DFT results

Ba2Pt9Ag2Cd6 (space group R-3m); HSE06; calculated band gap 0.00 eV
LiIrTe2 (space group R-3m); HSE06; calculated band gap 0.99 eV
As₄Rb₂Rh₃V (space group Cmme); PBEsol (remark: the magnetic order is undecided); largest atomic moment 1.11 μB; magnetisation 0.00 T; size of the spin polarisation at Fermi level 0.0 %; lead of parallel spins over the best other order -2 meV per magnetic atom
AlBaSi (space group P6̄m2); PBE; calculated band gap 0.00 eV
HgPt(CN)2 (space group P21); r2SCAN+rVV10; net moment 0.00 μB/atom
Ag₃Cs₂RbSb₂ (space group R3̄m); HSE06; calculated least direct gap 2.01 eV
NNbTa (space group Pmn2₁); PBEsol; energy of formation -1.03 eV/atom
Mn₂Ti Laves phase; r2SCAN; energy of formation -0.13 eV/atom; vs experiment: formation enthalpy = -86.75 kJ/mol (298 K, drop calorimetry)
LiO₄YZr (space group P2/c); the RPA on formation and cohesion (on PBEsol's orbitals); cohesive energy by the RPA 6.40 eV per atom
CKNO (space group R3̄c); r2SCAN+rVV10; energy of formation -1.18 eV/atom
NaMo2O4 (space group P-1); r2SCAN+rVV10; shear modulus 51.6 GPa; Young's modulus 134 GPa
F₂V (space group Pbcn); r2SCAN+U+rVV10; density 4.07 g/cm³; vs experiment: F2V (P42/mnm): density = 3.96 g/cm³ (293 K)